{"formula": "YRu₂CP", "sg": "Cmcm, #63", "xc": "r2SCAN", "volume [Å³/atom]": 14.6}
{"formula": "CuNb2O6", "sg": "Pbcn", "xc": "r2SCAN+U", "volume [Å³/atom]": 11.3, "measured": "volume = 11.26 Å³/atom (diffraction)"}
{"formula": "CaFe2O4", "sg": "Fd-3m", "xc": "r2SCAN+U", "volume [Å³/atom]": 12.2}
{"formula": "In₂BiTe", "sg": "R3̄m, #166", "xc": "r2SCAN", "volume [Å³/atom]": 30.4}